- Bi$_2$HfO$_4$S (P2$_1$/c): G0W0 from r2SCAN G0W0 onset of fast impact ionisation for electrons 8.5 eV, onset of fast hole impact ionization (II) in one-shot GW 5.6 eV, G0W0 quasiparticle lifetime of electrons 15 eV above the conduction band minimum 0.84 fs, calculated G₀W₀ bandgap E$_g$ entering the impact ionisation rates 2.10 eV
- Cs$_2$SnSb$_2$ (Ibam): G0W0 from r2SCAN G0W0 onset of fast impact ionisation for electrons 4.4 eV, onset of fast hole impact ionization (II) in one-shot GW 2.6 eV, G0W0 quasiparticle lifetime of electrons 15 eV above the conduction band minimum 0.63 fs, calculated G₀W₀ bandgap E$_g$ entering the impact ionisation rates 1.57 eV
- Ba6Sn2NBr (P21/c): G0W0 from r2SCAN G0W0 onset of fast impact ionisation for electrons 2.1 eV, onset of fast hole impact ionization (II) in one-shot GW 5.4 eV, G0W0 quasiparticle lifetime of electrons 15 eV above the conduction band minimum 0.34 fs, calculated G₀W₀ bandgap E$_g$ entering the impact ionisation rates 1.09 eV
- BaCaSi (Pnma): G0W0 from r2SCAN G0W0 onset of fast impact ionisation for electrons 2.7 eV, onset of fast hole impact ionization (II) in one-shot GW 1.6 eV, G0W0 quasiparticle lifetime of electrons 15 eV above the conduction band minimum 0.28 fs, calculated G₀W₀ bandgap E$_g$ entering the impact ionisation rates 0.73 eV
- Tc2Se3S (P-1): G0W0 from r2SCAN G0W0 onset of fast impact ionisation for electrons 3 eV, onset of fast hole impact ionization (II) in one-shot GW 3.2 eV, G0W0 quasiparticle lifetime of electrons 15 eV above the conduction band minimum 0.55 fs, calculated G₀W₀ bandgap E$_g$ entering the impact ionisation rates 1.37 eV
- Na$_2$TiSe$_3$ (C2/m): G0W0 from r2SCAN G0W0 onset of fast impact ionisation for electrons 4.4 eV, onset of fast hole impact ionization (II) in one-shot GW 2.9 eV, G0W0 quasiparticle lifetime of electrons 15 eV above the conduction band minimum 0.50 fs
- PbCd2TiO6 (R3): G0W0 from r2SCAN G0W0 onset of fast impact ionisation for electrons 7.2 eV, calculated G₀W₀ bandgap E$_g$ entering the impact ionisation rates 2.46 eV, onset of fast hole impact ionization (II) in one-shot GW 4.0 eV, G0W0 quasiparticle lifetime of electrons 15 eV above the conduction band minimum 1.20 fs
- CdIn$_2$TiO$_6$ (R3): G0W0 from r2SCAN G0W0 onset of fast impact ionisation for electrons 8 eV, calculated G₀W₀ bandgap E$_g$ entering the impact ionisation rates 3.93 eV, onset of fast hole impact ionization (II) in one-shot GW 6.3 eV, G0W0 quasiparticle lifetime of electrons 15 eV above the conduction band minimum 1.06 fs
- InSiTe$_3$ (P$\bar{3}$1m): G0W0 from r2SCAN G0W0 onset of fast impact ionisation for electrons 4.4 eV, calculated G₀W₀ bandgap E$_g$ entering the impact ionisation rates 1.07 eV, onset of fast hole impact ionization (II) in one-shot GW 2.5 eV, G0W0 quasiparticle lifetime of electrons 15 eV above the conduction band minimum 0.52 fs
- LiGaO$_2$ (lithium gallate) (Cm): G0W0 from r2SCAN G0W0 onset of fast impact ionisation for electrons 13.7 eV, G0W0 quasiparticle lifetime of electrons 15 eV above the conduction band minimum 5.55 fs, calculated G₀W₀ bandgap E$_g$ entering the impact ionisation rates 4.50 eV [experiment: LiGaO2 (Pna21): band gap = 5.6 eV (powder, optical band gap)]
- CsNbTe$_2$ (P6$_3$/mmc): G0W0 from r2SCAN G0W0 onset of fast impact ionisation for electrons 2.6 eV, calculated G₀W₀ bandgap E$_g$ entering the impact ionisation rates 0.66 eV, onset of fast hole impact ionization (II) in one-shot GW 3.4 eV, G0W0 quasiparticle lifetime of electrons 15 eV above the conduction band minimum 0.57 fs